Computed values

1. Sb2Ge3O9, two-dimensional crystal: r²SCAN lattice constant a 7.244 Å, lattice constant b 7.247 Å, mean distance to the nearest neighbour 1.775 Å, height between the outermost atoms 4.809 Å, shortest distance from O to its first shell of neighbours 1.745 Å, longest distance from O to its first shell of neighbours 1.946 Å
2. AuCuSn2 in P-3m1, -0.75% uniaxial strain along [1-100]: PBE lattice constant a 4.285 Å, lattice constant c 5.350 Å, density 9.655 g/cm³, mean distance to the nearest neighbour 2.718 Å, shortest distance from Sn to its first shell of neighbours 2.761 Å, longest distance from Sn to its first shell of neighbours 2.879 Å; vs measured: unstrained AuCuSn2 (P-3m1): a = 4.26, c = 5.269 Å (single crystal, X-ray diffraction)
3. Mn3Ir in P6_3/mmc, -0.8% biaxial strain in the (11-20) plane: PBEsol lattice constant a 5.085 Å, lattice constant c 3.964 Å, density 13.27 g/cm³, mean distance to the nearest neighbour 2.426 Å, shortest distance from Mn to its first shell of neighbours 2.394 Å, longest distance from Mn to its first shell of neighbours 2.735 Å; vs measured: unstrained Mn3Ir (L12 (AuCu3 type), Pm-3m): density = 11070 kg/m³
4. PdNi3Si4 in Pm, +2.25% biaxial strain in the (100) plane: PBE lattice constant a 5.219 Å, lattice constant b 3.447 Å, lattice constant c 5.918 Å, density 6.157 g/cm³, mean distance to the nearest neighbour 2.338 Å, shortest distance from Si to its first shell of neighbours 2.271 Å
5. MnFe2Nb2O8 in C2/c: PBE+U lattice constant a 19.57 Å, lattice constant b 6.124 Å, lattice constant c 5.283 Å, β of the conventional cell 91.00 °
6. ordered Mg0.5Zn0.5Si0.5Ge0.5O3 in R3, +3% biaxial strain in the (0001) plane: PBE lattice constant a 5.057 Å, lattice constant c 13.69 Å, density 4.705 g/cm³, mean distance to the nearest neighbour 1.893 Å, shortest distance from Ge to its first shell of neighbours 1.913 Å, longest distance from Ge to its first shell of neighbours 2.004 Å
7. Ti3MoSi3Ge in Pm, -1% biaxial strain in the (001) plane: PBEsol lattice constant a 4.402 Å, lattice constant b 3.457 Å, lattice constant c 7.605 Å, density 5.689 g/cm³, mean distance to the nearest neighbour 2.552 Å, shortest distance from Ti to its first shell of neighbours 2.512 Å
8. FeCoNi in P3m1, +1% uniaxial strain along [0001]: PBEsol lattice constant a 2.452 Å, lattice constant c 6.158 Å, density 8.986 g/cm³, mean distance to the nearest neighbour 2.452 Å, shortest distance from Co to its first shell of neighbours 2.452 Å, longest distance from Co to its first shell of neighbours 2.513 Å
9. NiFeGaO4 in Imma: PBE+U lattice constant a 5.933 Å, lattice constant b 5.974 Å, lattice constant c 8.410 Å
10. SnSb2Te4, two-dimensional crystal: r²SCAN lattice constant a 4.345 Å, mean distance to the nearest neighbour 3.066 Å, height between the outermost atoms 11.09 Å, shortest distance from Sb to its first shell of neighbours 3.004 Å, longest distance from Sb to its first shell of neighbours 3.202 Å
11. Fe4CoPt2Ni in Cm: PBEsol lattice constant a 8.093 Å, lattice constant b 3.694 Å, lattice constant c 7.288 Å, density 12.48 g/cm³, mean distance to the nearest neighbour 2.481 Å, β of the conventional cell 116.7 °
12. Fe4RhCo3 in P4/mmm: PBEsol lattice constant a 4.014 Å, lattice constant c 5.728 Å, density 9.051 g/cm³, mean distance to the nearest neighbour 2.449 Å, shortest distance from Fe to its first shell of neighbours 2.431 Å, longest distance from Fe to its first shell of neighbours 2.983 Å
13. wurtzite LiCl, +1.6% uniaxial strain along [0001]: PBE lattice constant a 3.904 Å, lattice constant c 6.378 Å, density 1.672 g/cm³, mean distance to the nearest neighbour 2.387 Å, shortest distance from Li to its first shell of neighbours 2.387 Å, longest distance from Li to its first shell of neighbours 2.403 Å; vs measured: LiCl (P63mc): a = 3.852, c = 6.118 Å (film, 223 K, powder X-ray diffraction); unstrained LiCl (Fm-3m): density = 2.1 g/cm³ (given as relative density)
14. ordered InP0.5As0.25Sb0.25 in Pmm2: PBE lattice constant a 4.376 Å, lattice constant b 4.376 Å, lattice constant c 12.36 Å, density 5.036 g/cm³, mean distance to the nearest neighbour 2.656 Å, shortest distance from Sb to its first shell of neighbours 2.812 Å
15. BaTiO3 in I4/m: r²SCAN lattice constant a 12.60 Å, lattice constant c 3.847 Å, density 5.073 g/cm³, mean distance to the nearest neighbour 1.978 Å, shortest distance from O to its first shell of neighbours 1.805 Å, longest distance from O to its first shell of neighbours 1.985 Å; vs measured: BaTiO3 (P4mm): density = 6.02 g/cm³ (300 K)
16. CoAgCuPd in P3m1: PBEsol lattice constant a 4.814 Å, lattice constant c 8.849 Å, density 9.445 g/cm³, mean distance to the nearest neighbour 2.499 Å, shortest distance from Co to its first shell of neighbours 2.399 Å, longest distance from Co to its first shell of neighbours 2.704 Å